Calculated properties

* PtSeTe, sheet: GGA-PBE computed bandgap energy 1.05 eV
* Na2PdC2 (space group No. 164), at p = 2.5 GPa: HSE06@PBE computed bandgap energy 1.49 eV; vs expt.: Na2PdC2 (P-3m1) at ambient pressure: smallest direct gap 2.09 eV (powder, diffuse reflectance)
* Si3Ge5 (space group No. 25), biaxially strained by +1.5% in the (100) plane: LDA computed bandgap energy 0.00 eV
* InGaN2 (space group P3m1), +2.4% biaxial strain in the (0001) plane, other dimensions held: HSE06@PBE computed bandgap energy 1.12 eV; vs expt.: In0.5Ga0.5N (alloy, wurtzite, P63mc): band gap 1.75 eV (film, 295 K, optical absorption)
* W2SSe3 (space group No. 156), uniaxial [1-100] strain of +0.5%: GW (G0W0 from PBE) computed bandgap energy 1.18 eV
* Pb3ZrSn2O9 (space group No. 25), biaxially strained by +0.5% in the (001) plane: r²SCAN computed bandgap energy 2.44 eV
* In2GaSb2Bi (space group No. 44), uniaxial [001] strain of -3%: LDA computed bandgap energy 0.00 eV
* BaCaTi2O6 (space group No. 38): GGA-PBE computed bandgap energy 1.99 eV
* Ca2MgH4P2O10 (space group No. 2), (001) plane strained biaxially by +2%, remaining dimensions unchanged: PBE0@PBE computed bandgap energy 8.02 eV
* KMgAs (space group P4/nmm), +3% biaxial strain in the (100) plane: GW (G0W0 from LDA) computed bandgap energy 1.31 eV
* Co3Sn2S2 (space group No. 166), biaxially strained by -0.5% in the (0001) plane: PBE+rVV10L+U computed bandgap energy 0.00 eV; vs expt.: unstrained Co3Sn2S2 (R-3m): band gap 0 eV (a metal, no gap)
* zinc-blende GaAs: LDA computed bandgap energy 0.49 eV; vs expt.: band gap 1.42 eV (cubic, direct)